Calculated properties

Task: estimate the r2SCAN meta-GGA result for tetragonal ordered Mg₀.₅Zn₀.₅S (space group I-42d).
Answer: enthalpy of formation -1.3 eV per atom

Q: What does r2SCAN meta-GGA give for orthorhombic NaSr₂GdO₄ (space group Cmmm)?
A: The site magnetic moment (max.) is 6.86 Bohr magnetons, the saturation magnetization is 0.00 T and the min(E_non-FM) − EFM is -2 meV per magnetic atom.

Q: What does r2SCAN meta-GGA give for tetragonal K₂MgSiTe₄ (space group I-42m)?
A: The calculated band gap Eg is 1.6 eV.

Q: What does r2SCAN+rVV10 give for LiBiMgCl6 (space group P312)?
A: The ρ_calc is 3.50 g/cm³, the formation energy ΔEcp relative to the most competing phases is 24 meV/atom and the cohesion energy is 3.28 eV per atom.

Task: estimate the HSE (25% exact exchange in Si, 33% in Ge) result for Si grown at 720 °C and doped with Ga to 10^17.5 cm⁻³.
Answer: acceptor energy level 0.0513 eV

Q: What does r2SCAN+rVV10 give for Ba3BiBO3 (space group P63/mmc)?
A: The calculated Eg^dir is 1.95 eV.

Task: estimate the PBEsol result for the (001) face of silicon after addition of 1 carbon, 2 silicon and 2 hydrogen atoms (structure no. 682703).
Answer: E_rel (start = 0) -3.50 eV

Task: estimate the r2SCAN meta-GGA result for a (100) slab of cubic TlMgF₃ (thallium magnesium trifluoride) (space group Pm-3m) (terminated at a different atomic plane).
Answer: surface energy 0.5 J/m2

Task: estimate the LDA result for Mg in Al at 250 °C and −0.5 GPa (remark: positive pressure is hydrostatic tension).
Answer: energy barrier for exchange 0.451 eV, solute relaxation volume Ω_rel 4.55 Å^3, jump-rate prefactor 5.34 THz and log base 10 of the solute diffusivity in square centimeters per second -14.42

Task: estimate the r2SCAN+rVV10 result for trigonal LiMgCl₃ (space group P3m1).
Answer: V/N 21 Å³/atom

Q: What does r2SCAN meta-GGA give for tetragonal MgBeSi (space group P4/nmm)?
A: The magnetic moment per atom is 0.0 Bohr magnetons per atom.

Task: estimate the r2SCAN meta-GGA result for AlO(OH) (space group Cmc21).
Answer: V/N 8 Å³/atom
As measured, it has a volume of 8.16 Å³/atom (diffraction).

Q: What does DFT (PBE) give for a (110) slab of cubic La₃Tl (space group Pm-3m)?
A: The surface energy is 0.9 J/m2.

Q: What does r2SCAN meta-GGA give for a (101) slab of tetragonal Mg₂Ni₅CuB (space group I4mm) (ISPIN = 1)?
A: The surface energy is 2.0 J/m2.

Q: What does r2SCAN meta-GGA give for hexagonal Ti₂W₄Al₂C₅ (space group P-6m2)?
A: The V/N is 12 Å³/atom.

Task: estimate the r2SCAN meta-GGA result for tetragonal AcIr₄B₄ (space group P4₂/n).
Answer: V/N 13 Å³/atom